Simulation summary

compound & space group & system & theory & theoretical lowest direct bandgap [eV] & measured \\
\hline
zinc-blende BP & F-43m & -0.75% biaxial strain in the (110) plane & PBE & 3.317 & BP (F-43m): smallest direct gap 4.25 eV (film, photo- and electroreflectance) \\